DFT results

GW (G0W0@PBE) run on NaBiTi2O6 (#99), +1.5% biaxial strain parallel to (001) finished: calculated minimum direct energy gap = 3.917 eV; vs experiment: unstrained Bi0.5Na0.5TiO3 (rhombohedral perovskite, R3c): band gap 3.07 eV (powder, UV-vis absorption)